Computed values

r²SCAN predicts that LiMg3 in P63/mmc has a ΔEf of -0.03 eV/atom.
r2SCAN+rVV10 gives the (01-11) surface of Th2N2S in P-3m1, trigonal an ionization energy of 4.54 eV.
r2SCAN gives silicon–germanium containing 20% germanium and 10^19.15 gallium atoms/cm³, annealed at 400 °C following growth at 700 °C in a hydrogen ambient of 10^−3.5 bar a log10 hole carrier concentration (cm-3) of 19.15, a log10 of the solubility limit in cm⁻³ of 20.04 and a chemical potential excess over saturation of -0.316 eV.
r2SCAN+rVV10 predicts that CdSb2O6 in P-31m has a net spin moment of 0.00 Bohr magnetons per atom.
r²SCAN gives Cs4Sb2O5 in Cm a V/N of 27.4 Å^3/atom.
Experimentally, HgGa2Se4 (I-4) has a band gap of 1.95 eV. HSE06+D3 predicts that defect chalcopyrite HgGa2Se4 in I-4 has a computed VBM–CBM gap of 1.96 eV.
r2SCAN+rVV10 predicts that TiRh3H in Pm-3m has a calculated density of 10.31 g/cm³, an E_compound − E_competing phases of -44 meV/atom, a cohesive energy Ec of 5.53 eV/atom and a D(EF) of 0.39 per eV per atom.
r²SCAN predicts that La2Pd2Cd in P4/mbm, tetragonal has a V/N of 24.7 Å^3/atom.